Calculated properties

revPBE run on zinc-blende indium phosphide finished: volume = 27 A^3/atom [experiment: volume = 25.41 Å³/atom (diffraction)]